Calculated properties

tetragonal BaSrMo2O6 in P4/mmm, -2.4% (001) biaxial strain; PBE; mean atomic volume: 13 Å³ per atom
tetragonal Co3Cu3Cd2N2 in P-4m2, +0.8% (001) biaxial strain; PBEsol; mean atomic volume: 11 Å³ per atom
NiCoO2 in R-3m; vdW-DF; mean atomic volume: 10 Å³ per atom
orthorhombic CsCuCl3 in C222_1; PBEsol; mean atomic volume: 26 Å³ per atom [observed: CsCuCl3 (P6122): volume 26.94 Å³/atom (diffraction)]
rhombohedral HgZnSTe in R3m, +0.5% strain applied along the [11-20] axis; PET-OMat-S (machine-learned potential); mean atomic volume: 28 Å³ per atom
BaMgTe2O7 in Ama2; PBE; mean atomic volume: 15 Å³ per atom [observed: volume 14.04 Å³/atom (296 K, diffraction)]
tetragonal CaF2 in P4_2/mnm; PBE; mean atomic volume: 16 Å³ per atom [observed: CaF2 (Fm-3m): volume 13.50 Å³/atom (100 K, diffraction)]
WBC in P-6m2; LDA; mean atomic volume: 9 Å³ per atom
hexagonal YPbPI2 in P-6m2; PET-OMAD-S+D3(BJ) (machine-learned potential); mean atomic volume: 39 Å³ per atom
monoclinic Hf2Ti6CN3 in C2/m, -3% strain applied along the [100] axis; PBEsol; mean atomic volume: 13 Å³ per atom
orthorhombic TiSi in Cmmm, -1.5% (001) biaxial strain; optB88-vdW; mean atomic volume: 14 Å³ per atom
hexagonal Co2Al5 in P6_3/mmc, +1.5% (0001) biaxial strain; PET-OMAD-S (machine-learned potential); mean atomic volume: 14 Å³ per atom [observed: unstrained Co2Al5 (P63/mmc): volume 13.67 Å³/atom (diffraction)]
La2Si2O7 in Fd-3m; r2SCAN+rVV10; mean atomic volume: 11 Å³ per atom [observed: La2Si2O7 (P-1): volume 13.17 Å³/atom (diffraction)]
cubic GdPtHgMg in F-43m, under 1.5 GPa; PBE; mean atomic volume: 21 Å³ per atom
tetragonal VMoC in I-4m2; PET-OMat-S (machine-learned potential); mean atomic volume: 12 Å³ per atom
tetragonal Au2ZnHfS4 in I-42m; PET-MAD-S 1.6 (machine-learned potential); mean atomic volume: 22 Å³ per atom
hexagonal WC; PET-OMAD-S (machine-learned potential); mean atomic volume: 10 Å³ per atom [observed: volume 10.38 Å³/atom (diffraction)]
Al3As2Sb in P3m1, -1.5% biaxial strain in the (11-20) plane; PET-OMat-S+D3(BJ) (machine-learned potential); mean atomic volume: 24 Å³ per atom
trigonal ordered Bi2Se0.5S0.5 in P-3m1; r2SCAN+D3(BJ); mean atomic volume: 30 Å³ per atom
calcite-type MnCO3, -1% strain applied along the [11-20] axis; PET-OMat-S (machine-learned potential); mean atomic volume: 11 Å³ per atom [observed: unstrained MnCO3 (R-3c): volume 10.32 Å³/atom (diffraction)]
triclinic Be2ZnCd3Se6 in P1; SevenNet-0+D3(BJ) (machine-learned potential); mean atomic volume: 23 Å³ per atom
tetragonal BaCaOSe in P4/mmm; CHGNet 0.3.0 (machine-learned potential); mean atomic volume: 25 Å³ per atom
orthorhombic ordered Ge0.75Si0.25O2 in Immm; MACE-MPA-0 (machine-learned potential); mean atomic volume: 9 Å³ per atom
zinc-blende ZnSe in F-43m; LDA; mean atomic volume: 21 Å³ per atom [observed: volume 22.76 Å³/atom (diffraction)]